First-principles data

Calculations on Ba2O6TaY [Fm-3m] with HSE06 yield a high-frequency dielectric constant of 4.05, a refractive index n of 2.01, a Δn of 0.000, a reflectivity below the band gap of 0.113 and an electronic polarizability volume of 18.2 Å³ per formula unit. Calculations on FeH6O12P3 [R-3c] with r²SCAN+U and HSE06 (remark: has imaginary modes) yield a high-frequency dielectric constant of 2.28, a refractive index n of 1.51, a Δn of 0.003, a reflectivity below the band gap of 0.041, an electronic polarizability volume of 19.2 Å³ per formula unit and a largest ω_LO among the polar modes of 3642 cm^-1. Calculations on BO3Rh [R-3c] with r2SCAN yield a high-frequency dielectric constant of 6.91, an ionic permittivity of 1.58, a refractive index n of 2.63, a Δn of 0.130, a reflectivity below the band gap of 0.201 and an electronic polarizability volume of 7.13 Å³ per formula unit. With HSE06, we obtain for Zn2Si2AsP3 [C2] a high-frequency dielectric constant of 9.21, a refractive index n of 3.03, a Δn of 0.019, a reflectivity below the band gap of 0.254 and an electronic polarizability volume of 27.3 Å³ per formula unit. Calculations on Pd3S8V2 [P-3m1] with r²SCAN and r²SCAN+rVV10 yield a high-frequency dielectric constant of 8.85, an ionic permittivity of 0.45, a refractive index n of 2.97, a Δn of 0.464, a reflectivity below the band gap of 0.247 and an electronic polarizability volume of 49.7 Å³ per formula unit. With HSE06, we obtain for BiInO6Sr2 [P2_1/c] a high-frequency dielectric constant of 4.40, a refractive index n of 2.10, a Δn of 0.010, a reflectivity below the band gap of 0.126 and an electronic polarizability volume of 18.0 Å³ per formula unit. With HSE06, we obtain for MnO4SiZn [Cmcm] a high-frequency dielectric constant of 3.32, a refractive index n of 1.82, a Δn of 0.036, a reflectivity below the band gap of 0.085 and an electronic polarizability volume of 7.99 Å³ per formula unit. Calculations on BaInNbO6Sr [F-43m] with HSE06 yield a high-frequency dielectric constant of 4.18, a refractive index n of 2.04, a Δn of 0.000, a reflectivity below the band gap of 0.118 and an electronic polarizability volume of 17.2 Å³ per formula unit. With HSE06, we obtain for F8Sb2Zn [C2/m] a high-frequency dielectric constant of 2.73, a refractive index n of 1.65, a Δn of 0.089, a reflectivity below the band gap of 0.060 and an electronic polarizability volume of 13.5 Å³ per formula unit. Calculations on Sr3ScCrO6 [R-3c] with HSE06 yield a high-frequency dielectric constant of 3.84, a refractive index n of 1.96, a Δn of 0.134, a reflectivity below the band gap of 0.105 and an electronic polarizability volume of 17.2 Å³ per formula unit. Calculations on Ca2SrTe3 [Immm] with r²SCAN and r²SCAN+rVV10 yield a high-frequency dielectric constant of 5.74, an ionic permittivity of 5.40, a refractive index n of 2.40, a Δn of 0.001, a reflectivity below the band gap of 0.169 and an electronic polarizability volume of 29.5 Å³ per formula unit. Calculations on Ba2O7Si2Zn [C2/c] with HSE06 yield a high-frequency dielectric constant of 2.88, a refractive index n of 1.70, a Δn of 0.023, a reflectivity below the band gap of 0.067 and an electronic polarizability volume of 16.4 Å³ per formula unit. With HSE06, we obtain for MgTe3Zn2 [Cc] a high-frequency dielectric constant of 6.45, a refractive index n of 2.54, a Δn of 0.007, a reflectivity below the band gap of 0.189 and an electronic polarizability volume of 27.6 Å³ per formula unit. Calculations on CaCoF5 [C2/c] with HSE06 yield a high-frequency dielectric constant of 2.26, a refractive index n of 1.50, a Δn of 0.059, a reflectivity below the band gap of 0.040 and an electronic polarizability volume of 7.03 Å³ per formula unit. Calculations on cubic Cl6K2Te with HSE06 yield a high-frequency dielectric constant of 3.29, a refractive index n of 1.81, a Δn of 0.000, a reflectivity below the band gap of 0.084 and an electronic polarizability volume of 26.1 Å³ per formula unit. With r²SCAN and r²SCAN+rVV10, we obtain for alpha-Bi2Te3 a high-frequency dielectric constant of 24.2, an ionic permittivity of 49.9, a refractive index n of 4.92, a Δn of 0.997, a reflectivity below the band gap of 0.439 and an electronic polarizability volume of 37.1 Å³ per formula unit. In the lab, it shows an electronic permittivity of 85 (in the basal plane) and a refractive index of 9.2 (single crystal, at 11000 nm, 118 K, infrared). Calculations on W2MoSe2S4 [P-6m2] with r²SCAN and r²SCAN+rVV10 yield a high-frequency dielectric constant of 10.9, an ionic permittivity of 0.12, a refractive index n of 3.30, a Δn of 1.455, a reflectivity below the band gap of 0.286 and an electronic polarizability volume of 32.1 Å³ per formula unit. Calculations on Ga2H3O9P3 [P6_3/m] with HSE06 yield a high-frequency dielectric constant of 2.60, a refractive index n of 1.61, a Δn of 0.026, a reflectivity below the band gap of 0.055 and an electronic polarizability volume of 16.4 Å³ per formula unit. Calculations on Cu2F8Sr [I422] with r2SCAN (remark: has imaginary modes) yield a high-frequency dielectric constant of 2.46, a refractive index n of 1.57, a Δn of 0.069, a reflectivity below the band gap of 0.049, an electronic polarizability volume of 12.5 Å³ per formula unit and a largest ω_LO among the polar modes of 714 cm^-1. With PBEsol+U, we obtain for CuO8V3 [Cm] a high-frequency dielectric constant of 5.99, an ionic permittivity of 14.5, a refractive index n of 2.45, a Δn of 0.274, a reflectivity below the band gap of 0.176 and an electronic polarizability volume of 23.2 Å³ per formula unit. With r²SCAN and r²SCAN+rVV10, we obtain for Au3Bi4Y3 [I-43d] a high-frequency dielectric constant of 29.8, an ionic permittivity of 7.86, a refractive index n of 5.46, a Δn of 0.000, a reflectivity below the band gap of 0.477 and an electronic polarizability volume of 55.0 Å³ per formula unit. With r²SCAN+U and HSE06, we obtain for MoO4Sc [Pbcn] a high-frequency dielectric constant of 6.04, an ionic permittivity of 28.6, a refractive index n of 2.46, a Δn of 0.264, a reflectivity below the band gap of 0.178 and an electronic polarizability volume of 10.4 Å³ per formula unit. With HSE06, we obtain for C12H8Cl2MnN4 [P2_1/c] a high-frequency dielectric constant of 2.89, a refractive index n of 1.70, a Δn of 0.292, a reflectivity below the band gap of 0.067 and an electronic polarizability volume of 28.7 Å³ per formula unit. Calculations on As3InO9 [Cc] with HSE06 yield a high-frequency dielectric constant of 2.88, a refractive index n of 1.70, a Δn of 0.026, a reflectivity below the band gap of 0.067 and an electronic polarizability volume of 17.6 Å³ per formula unit. With r2SCAN, we obtain for I6K2O18Zr [R-3] a high-frequency dielectric constant of 3.82, an ionic permittivity of 11.1, a refractive index n of 1.95, a Δn of 0.005, a reflectivity below the band gap of 0.104 and an electronic polarizability volume of 50.3 Å³ per formula unit. Calculations on bridgmanite (MgSiO3) [Pnma] with HSE06 yield a high-frequency dielectric constant of 3.16, a refractive index n of 1.78, a Δn of 0.005, a reflectivity below the band gap of 0.079 and an electronic polarizability volume of 4.07 Å³ per formula unit. Experimentally, it has a refractive index of 1.724 (orthorhombic perovskite, single crystal, at 589 nm, middle principal value). Experimentally, MgSiO3 (Pbca) has an electronic permittivity of 2.69 (along b, 60 K, polarised infrared reflectance). Experimentally, MgSiO3 (enstatite, Pbca) has a size of the birefringence of 0.01 (at 589 nm). Calculations on barbosalite (Fe3H2O10P2) with HSE06 yield a high-frequency dielectric constant of 3.79, a refractive index n of 1.95, a Δn of 0.178, a reflectivity below the band gap of 0.103 and an electronic polarizability volume of 20.6 Å³ per formula unit. In the lab, it shows a refractive index of 1.81 (barbosalite, at 589 nm, mean index, natural mineral, minor Mn). With r²SCAN and r²SCAN+rVV10, we obtain for Ag2Ba3Te4 [C2/m] a high-frequency dielectric constant of 7.05, an ionic permittivity of 7.13, a refractive index n of 2.65, a Δn of 0.058, a reflectivity below the band gap of 0.205 and an electronic polarizability volume of 49.5 Å³ per formula unit. Calculations on Au3InTe4Ti [P-43m] with r²SCAN and r²SCAN+rVV10 yield a high-frequency dielectric constant of 12.7, an ionic permittivity of 2.71, a refractive index n of 3.57, a Δn of 0.000, a reflectivity below the band gap of 0.316 and an electronic polarizability volume of 52.9 Å³ per formula unit. Calculations on Ba2Fe2O5 [Imma] with HSE06 yield a high-frequency dielectric constant of 4.75, a refractive index n of 2.18, a Δn of 0.043, a reflectivity below the band gap of 0.138 and an electronic polarizability volume of 17.6 Å³ per formula unit. Calculations on Cs3Ga2F9 [P63/mmc] with r2SCAN yield a high-frequency dielectric constant of 2.20, an ionic permittivity of 4.30, a refractive index n of 1.48, a Δn of 0.004, a reflectivity below the band gap of 0.038 and an electronic polarizability volume of 17.3 Å³ per formula unit. Calculations on CuLaO8W2 [P-1] with HSE06 yield a high-frequency dielectric constant of 4.26, a refractive index n of 2.06, a Δn of 0.156, a reflectivity below the band gap of 0.121 and an electronic polarizability volume of 20.3 Å³ per formula unit.